First-principles data

formula; symmetry; system; method; remark; result; experiment
V5S4; I4/m, #87; palladium-on-vanadium substitution (Pd_V) (7-fold site), 1 in 15; r²SCAN+SOC; doubtful: the average over energy may be far from the value at the Fermi level itself, and can even change the other way; D(E) averaged from about 0.4 eV below to about 0.4 eV above EF 0.566 states/eV per atom; -
Sc4CP2; Pbam; (010) surface, 10.3 Å film; r2SCAN; -; WF 2.75 eV; -
Mg2Cd3HgTe6; P-4m2, #115; neutral missing tellurium atom (v_Te) (site 2 of 3), 24-atom cell, from the pure elements; PBEsol; -; defect formation enthalpy ΔHf 2.63 eV; -
ordered In0.25Ga0.75N; Pmm2, #25; -; LDA; -; "theoretical max. energy gap near EF 0.883 eV; theoretical HOMO-LUMO energy gap ΔEHL 0.883 eV"; In0.25Ga0.75N (alloy, P63mc): band gap = 2.55 eV (film, 105 nm, 295 K, optical transmission)
Ag2PdF4; P21/c; (010) surface, 8.7 Å film; HSE06; -; theoretical band gap Eg 3.12 eV; -
LaMoO4; I41/amd; -; MS0; -; total magnetic moment per atom 0.17 μB/atom; -
CsRbMgSn; Amm2; neutral Mg-on-Sn antisite (site 1 of 2), 32-atom cell; r2SCAN; -; "total spin moment per cell 2 μ_B; max. atomic spin moment ms 0.155 μ_B"; -
ordered LaP0.5As0.5; P4/mmm, #123; (110) face, 9.1 Å film; PET-OMat-S (machine-learned potential); -; surface energy γ 0.57 J/m²; -
Rb2In2As2O; C2/m, #12; (010) face, 6.4 Å film; PBEsol; -; electron affinity χ 3.34 eV; -
BeSnPAs; I212121; Pb substituting for Sn, 1 in 10; HISS; -; "theoretical max. energy gap near EF 1.574 eV; theoretical HOMO-LUMO energy gap ΔEHL 1.574 eV"; -
SnSb2Te4; R-3m, #166; ruthenium-on-antimony substitution (Ru_Sb), 1 in 8; PBEsol; doubtful: it includes the strain energy of another functional's geometry; substitution energy E_sub 0.99 eV; -
Ti3TaNb; -; (110) film, about 10 Å thick (on the ordered crystal's own axes), with V for the outermost Nb; PBEsol; -; "D(E) averaged from about 0.2 eV below to about 0.2 eV above EF 1.591 states/eV per atom; spin polarisation near the Fermi level -0.12 %; max. atomic spin moment ms 1.254 μ_B"; -
ZrTaC2; P4/nmm, #129; -; HISS; -; theoretical band gap Eg 0.00 eV; -
CsKMgPb; Ama2, #40; -; r2SCAN; -; "a-axis lattice constant 6.792 Å; b 9.066 Å; c 11.69 Å"; -
CsH2SI; P21/m, #11; selenium-on-iodine substitution (Se_I), 1 in 6; MS0; -; "theoretical max. energy gap near EF 2.803 eV; theoretical HOMO-LUMO energy gap ΔEHL 0.899 eV"; -
Ag3Cu4; Fmmm, #69; -; N12; doubtful; D(E) averaged from about 0.4 eV below to about 0.4 eV above EF 0.295 states/eV per atom; -